LAK predicts that HfZr2VS8 (P3m1) has a total magnetic moment per atom of 0.1 μB/atom.
PET-OMat-S (machine-learned potential) gives In2Ga2P3As (Cm) (in the In2Ga2P3Sb lattice) a lowest ω_opt(Γ) (< 0 if imaginary) of 53.02 cm^-1.
PBEsol predicts that PbSnSeTe (R3m) has an enthalpy of formation of -0.4 eV/atom.
Experimentally, unstrained HfO2 (monoclinic, P21/c) has a smallest direct gap of 5.61 eV (powder, 300 K, diffuse reflectance). PBE predicts that HfO2 (P42/mnm) (on the lattice of IrO2) has a computed direct band gap of 4.401 eV.
PBEsol gives anti-rutile Ti2N an electronic density of states near the Fermi level (within about 0.2 eV) of 0.477 states/eV per atom.
HSE06@PBE gives BaCaZr2O6 (Amm2) a computed bandgap of 5.3 eV.
PBE predicts that MgCo2O3 (P3m1) (under 16 GPa pressure) has an average volume per atom of 11 Å^3/atom.
LDA gives MgZn3S4 (Pm-3m) (under 2.5 GPa pressure) an average volume per atom of 16 Å^3/atom.